{"formula": "AgO8P2Rh", "sg": "No. 12", "case": "under biaxial strain of +2% in the (001) plane", "xc": "MACE-MPA-0 (machine-learned potential)", "cell volume per atom [A^3/atom]": 13.3}
{"formula": "MoS4W", "sg": "No. 59", "xc": "GFN1-xTB (tight binding)", "remark": "doubtful: it relaxed to a cell whose proportions differ from the given one's by over 8%", "cell volume per atom [A^3/atom]": 17.3}
{"formula": "MoN4Nb3", "sg": "No. 187", "case": "under biaxial strain of +0.5% in the (0001) plane", "xc": "CHGNet 0.3.0 (machine-learned potential)", "cell volume per atom [A^3/atom]": 10.7}
{"formula": "Cr4LaSe8", "sg": "No. 166", "case": "non-spin-polarized", "xc": "r2SCAN meta-GGA", "cell volume per atom [A^3/atom]": 22.6}
{"formula": "C7H3ClN2O2", "sg": "No. 2", "case": "under 1.5 GPa", "xc": "r2SCAN+D3(BJ)", "cell volume per atom [A^3/atom]": 11.1, "expt.": "C7H3ClN2O2 (P-1) at ambient pressure: volume = 12.91 Å³/atom (294 K, diffraction)"}
{"formula": "Co4NbTi", "sg": "No. 216", "xc": "vdW-DF2", "cell volume per atom [A^3/atom]": 13.1}
{"formula": "As2Ba2Hg", "sg": "No. 36", "case": "under biaxial strain of -2.4% in the (001) plane", "xc": "GGA-PBEsol", "cell volume per atom [A^3/atom]": 30.7}
{"formula": "AgAuBa2F2Te2", "sg": "No. 115", "xc": "SevenNet-l3i5 (machine-learned potential)", "cell volume per atom [A^3/atom]": 25.7}